## D1a MoNi<sub>4</sub>
PBEsol results
volume: 11.2 Å³ per atom
experiment: volume = 11.66 Å³/atom (diffraction)

## Mg<sub>5</sub>Sb (100) surface [Cmmm], 11.1 Å thick
PBEsol results
theoretical band gap: 0.00 eV

## LaNiGa3 [I-4m2], (100) surface, 4.2 Å film
r2SCAN results
mean distance to the nearest neighbour: 2.479 Å
distance between the film's outermost nuclei: 2.656 Å
shortest distance between two atoms: 2.379 Å

## YbGa2Al2 [I4/mmm]
rVV10 results
density of states within about 0.2 eV of the Fermi level: 0.308 states/eV per atom